Crystal  Space group  Case  Functional  Mean atomic volume [Å³ per atom]  experiment
ordered Sr0.75Ca0.25S  Cmmm  -  DFT (r2SCAN)  26.5  -
hcp Ag  P63/mmc  -  PET-OMat-S (machine-learned potential)  17.8  volume = 17.81 Å³/atom (diffraction)
CdMgRb2As2  P-4m2  -  PET-MAD-S 1.6 (machine-learned potential)  29.0  -
CN2OS2  P212121  at 4 GPa  PBEsol+D3  13.3  -